Computed values

Compound; Symmetry; Case; experiment; Functional; Remark; Result
ordered MoSe0.75S0.25Te; -; 2D sheet; -; DFT-PBEsol; -; "average nearest-neighbor distance ⟨dNN⟩ 2.542 angstrom; z_max − z_min of the atomic positions 3.525 angstrom; lattice parameter a 6.725 angstrom; average distance from S to its 3 nearest neighbors 2.402 angstrom; average distance from Se to its 3 nearest neighbors 2.534 angstrom"
(11-20) SrGaAl2As surface; P3m1, trigonal; d_slab = 4.2 Å; -; DFT-r2SCAN; -; surface energy σ 0.67 J/m2
Pb2Si2GeC3; Fmm2, orthorhombic; -; -; vdW-DF-cx; doubtful: it includes the strain energy of another functional's geometry; ΔE_mix vs. P-4m2 PbSiGe2 and P-4m2 PbSiC2 141.6 meV per atom
3R-MoSSe; R3m; sheet, 2 layers; -; PBE+D3(BJ); -; energy of cleavage 0.62 J/m2
Ti2Sn; P63/mmc, hexagonal; In(Sn), dopant: In, 25%; -; DFT-PBEsol; -; "lattice parameter a 4.691 angstrom; unit-cell parameter c 5.574 angstrom; average distance from the dopant site to its 11 nearest neighbors 2.917 angstrom; atomic volume change ΔΩ/Ω0 0.153 %"
fcc yttrium; -; -; Y (α, P63/mmc): band gap = 0 eV (a metal, no gap); optB88-vdW; -; calculated band gap Eg 0.00 eV
(11-20) LiMgH3 surface; R3c, rhombohedral; d_slab = 7.4 Å; -; DFT-r2SCAN; doubtful: it includes the strain energy of another functional's geometry; surface energy σ 0.69 J/m2
Ga5AlAs5Sb; P3m1, trigonal; -; -; PET-OMat-S (machine-learned potential); -; "Hill-averaged shear modulus GH 34.34 GPa; Hill-averaged Young's modulus 85.59 GPa; C11 104.8 GPa; C12 36.81 GPa; C13 25.28 GPa; C33 122.0 GPa"
SnGeNBr; -; 2D sheet; -; DFT-PBE; -; E_vac − E_CBM 4.46 eV
B2 NiAl; Pm-3m; -; volume = 11.96 Å³/atom (diffraction); DFT-PBEsol; -; average volume per atom 11.7 Å³/atom
(11-20) In2NP surface; P3m1, trigonal; d_slab = 5.7 Å; -; DFT-PBEsol; -; E_vac − E_CBM 4.62 eV
(100) ordered In0.6Ga0.4As0.8Sb0.2 surface; Imm2, orthorhombic; d_slab = 8.5 Å; -; PBE+D3(BJ); -; VBM depth below vacuum 4.70 eV